{"formula": "2H graphite (C)", "experimental value": "volume 8.82 Å³/atom (diffraction)", "xc": "r²SCAN+rVV10", "volume [Å³ per atom]": 8.7}
{"formula": "Mo1 S8 Sn2 Zr1", "sg": "C2/m", "case": "-1.2% uniaxial strain along [100]", "xc": "PET-MAD-S 1.6 (machine-learned potential)", "volume [Å³ per atom]": 23.2}
{"formula": "Br6 Cs2 Ta1", "sg": "P-3m1", "xc": "LDA", "volume [Å³ per atom]": 30.2}
{"formula": "Ag1 Al1 Ge1 S4", "sg": "I-4", "case": "-2% uniaxial strain along [001]", "xc": "PET-OMAD-S+D3(BJ) (machine-learned potential)", "volume [Å³ per atom]": 20.7}
{"formula": "Bi1 O7 Y3", "sg": "Cmcm", "xc": "r²SCAN", "volume [Å³ per atom]": 13.9}
{"formula": "Hg3 S2 Te3 Zn2", "sg": "Imm2", "xc": "Stillinger-Weber (force field)", "volume [Å³ per atom]": 27.5}
{"formula": "Nb1 Se2", "sg": "P6_3mc", "case": "+1% uniaxial strain along [11-20]", "experimental value": "unstrained Nb1 Se2 (P-6m2): volume 22.24 Å³/atom (diffraction)", "xc": "r²SCAN+D3(BJ)", "volume [Å³ per atom]": 21.9}
{"formula": "C40 CrSi2", "sg": "P6222", "case": "+2% uniaxial strain along [11-20]", "experimental value": "unstrained CrSi2 (P6422): volume 12.02 Å³/atom (diffraction)", "xc": "r²SCAN", "volume [Å³ per atom]": 11.7}
{"formula": "Ir1 Li5 O4", "sg": "C2/m", "xc": "MACE-MPA-0 (machine-learned potential)", "volume [Å³ per atom]": 10.6}
{"formula": "rock-salt TiC", "sg": "Fm-3m", "experimental value": "volume 10.13 Å³/atom (diffraction)", "xc": "PBEsol", "volume [Å³ per atom]": 9.9}
{"formula": "Co1 Mn1 Ni3", "sg": "I4mm", "xc": "SevenNet-l3i5 (machine-learned potential)", "volume [Å³ per atom]": 11.2}
{"formula": "Al1 In1 P1 Sb1", "sg": "P3m1", "xc": "SCAN", "volume [Å³ per atom]": 27.1}
{"formula": "Al1 Cu1 Ti1", "sg": "Imma", "xc": "EAM (force field)", "volume [Å³ per atom]": 15.2}
{"formula": "Al1 B2 In1 N4", "sg": "P3m1", "xc": "LDA", "volume [Å³ per atom]": 9.0}
{"formula": "Ba2 I1 K1 O6", "sg": "R-3", "case": "+1.6% uniaxial strain along [11-20]", "xc": "SevenNet-l3i5 (machine-learned potential)", "volume [Å³ per atom]": 17.1}
{"formula": "Fe1 Mg1 Sc2", "sg": "P4/mmm", "case": "-2% biaxial strain in the (001) plane", "xc": "LDA", "volume [Å³ per atom]": 18.1}
{"formula": "As1 B4 Bi1 Sb2", "sg": "Amm2", "case": "+1.6% biaxial strain in the (001) plane", "xc": "r²SCAN", "volume [Å³ per atom]": 18.0}
{"formula": "Ag3 Cu5", "sg": "P2/m", "case": "+3% biaxial strain in the (001) plane", "xc": "r²SCAN", "volume [Å³ per atom]": 14.0}
{"formula": "chalcopyrite CdSiP2", "xc": "LAK", "volume [Å³ per atom]": 22.0}
{"formula": "C26H20N2O4Se4", "sg": "C2/c", "xc": "r²SCAN+D3(BJ)", "volume [Å³ per atom]": 11.1}
{"formula": "Hf1 Mn2 Ni9", "sg": "P4/mmm", "case": "+1.5% uniaxial strain along [100]", "xc": "r²SCAN", "volume [Å³ per atom]": 11.7}
{"formula": "As1 Mn3", "sg": "Cmcm", "xc": "MACE-MPA-0 (machine-learned potential)", "remark": "not the ground state", "volume [Å³ per atom]": 12.8}
{"formula": "Al12 Cu1 Ni1", "sg": "R-3", "xc": "r²SCAN", "volume [Å³ per atom]": 15.0}
{"formula": "Si3 Ti2 V1", "sg": "Amm2", "case": "+0.5% biaxial strain in the (010) plane", "xc": "LDA", "volume [Å³ per atom]": 13.4}
{"formula": "Ga1 Ni1 V1", "sg": "P6_3/mmc", "xc": "r²SCAN", "volume [Å³ per atom]": 12.5}
{"formula": "C4H8N2OS", "sg": "P2_1/c", "case": "at 4 GPa", "experimental value": "C4H8N2OS (P21/c) at ambient pressure: volume 10.29 Å³/atom (298 K, diffraction)", "xc": "LDA", "volume [Å³ per atom]": 7.3}
{"formula": "Ag1 Ge4 La2 Ni1", "sg": "Amm2", "xc": "PBEsol", "volume [Å³ per atom]": 20.1}
{"formula": "Al2 As1 B1 P2", "sg": "P3m1", "xc": "r²SCAN", "volume [Å³ per atom]": 18.3}
{"formula": "He", "sg": "Im-3m", "case": "at 2 GPa", "xc": "optB86b-vdW", "volume [Å³ per atom]": 10.8}
{"formula": "Al1 As1 Ga6 Sb6", "sg": "Imm2", "xc": "PBEsol", "volume [Å³ per atom]": 27.7}
{"formula": "TiIr", "sg": "P4/mmm", "case": "-2.4% uniaxial strain along [001]", "experimental value": "unstrained TiIr (P4/mmm): volume 14.74 Å³/atom (diffraction)", "xc": "PET-OMat-S (machine-learned potential)", "volume [Å³ per atom]": 15.0}
{"formula": "Cu2 Fe3 Pt3", "sg": "Cmmm", "xc": "HSE12s", "volume [Å³ per atom]": 14.2}